Calculated properties

cubic perovskite YbCsF₃ [Pm-3m] | the Hubbard-I limit (on PBEsol, with multiplets scaled to measurement) | f-ion valence in the Hubbard-I approximation 2
Ag₂Tm₅Na₃Te₁₀ [C2/m] | the Hubbard-I limit (on PBEsol, with multiplets scaled to measurement) | f-ion valence in the Hubbard-I approximation 3 | valence-band-to-f charge-transfer energy in the Hubbard-I approximation 2.1 eV
CmAu2Ge2 [P21/m] | the Hubbard-I limit (on PBEsol, with multiplets scaled as the lanthanides' are) | f-ion valence in the Hubbard-I approximation 3 | valence-band-to-f charge-transfer energy in the Hubbard-I approximation 3.2 eV
Zn₂Cu₂PtGd [Imm2] | the Hubbard-I limit (on PBEsol, with multiplets scaled to measurement) | f-ion valence in the Hubbard-I approximation 3 | valence-band-to-f charge-transfer energy in the Hubbard-I approximation 5.4 eV